Simulation summary

- orthorhombic LaNiGa$_2$ (space group Cmmm, #65): DFT (PBEsol) DOS within ~0.2 eV of E$_F$ 0.724 states/eV per atom
- orthorhombic Pb$_2$ZrTiO$_6$ (space group Pmm2, #25), shear strain of +4.5% between the [001] and [100] directions: DFT-LDA computed energy gap 2.4 eV
- Co4N (space group Pm-3m), +2.25% shear strain between [001] and [110]: DFT (PBEsol) DOS within ~0.2 eV of E$_F$ 1.372 states/eV per atom, spin polarisation in the vicinity of the Fermi level -80.65 %, maximum spin magnetic moment on a single atom 1.926 Bohr magnetons; vs observed: Co4N (Pm-3m): ordered moment 1.43 μB (film, for Co, 300 K, XMCD)
- orthorhombic Pb$_2$FeO$_3$ (space group Immm, #71): DFT (PBE) DOS within ~0.2 eV of E$_F$ 0.371 states/eV per atom, spin polarisation in the vicinity of the Fermi level -56.19 %, maximum spin magnetic moment on a single atom 2.808 Bohr magnetons